DFT results

Calculations on tetragonal Pa₂GeS [P4/mmm] with r2SCAN yield a crystallographic density D_x of 10.22 g/cc, a crystal binding energy relative to isolated atoms of 6.04 eV per atom and a Fermi-level density of states of 0.834 per eV per atom. With r2SCAN, we obtain for tetragonal VMn₃C [P4/mmm] a bulk modulus of 125 GPa. Calculations on tetragonal HfCu₂ [I4/mmm] (spin polarization neglected) with r2SCAN yield a calculated bandgap of 0.0 eV. Calculations on the (102) surface plane of cyclododecasulfur (S) with r2SCAN+D4 yield a surface energy of 0.1 J/m². With r2SCAN, we obtain for orthorhombic Hf₂VAu [Pmma] a ΔH_f of -0.2 eV per atom. With r2SCAN+U, we obtain for TaMoO5 [C2/c] a ΔH_f of -2.5 eV per atom. Calculations on MnFe4N5 [Imm2] with r2SCAN yield a modulus of rigidity of 55 GPa and a modulus of elasticity of 148 GPa. With r2SCAN+U, we obtain for tetragonal LaNi₂O₃(NO₂) [I4̄2m] a maximum local moment m_max of 1.63 Bohr magnetons, a saturation magnetisation μ_0M_s of 0.00 T and a min(E_non-FM) − E_FM of -61 meV per magnetic atom. In the lab, LiInSe2 (Pna21) shows a band gap of 2.8 eV (295 K, optical absorption). With HSE06, we obtain for beta-NaFeO2-type LiInSe₂ a calculated smallest valence-to-conduction band separation at the same k-point of 2.66 eV. With r2SCAN, we obtain for U2IrZn3 [R-3m] a modulus of rigidity of 50 GPa and a modulus of elasticity of 130 GPa. Calculations on orthorhombic HfSi₆ [Cmmm] with r2SCAN yield a calculated bandgap of 0.0 eV. Calculations on tetragonal YPd₁₅Sn₄ [P4/mmm] with the RPA on formation and cohesion (on r2SCAN's orbitals) (remark: from white Sn) yield a RPA energy of formation ΔE_f of -0.65 eV per atom.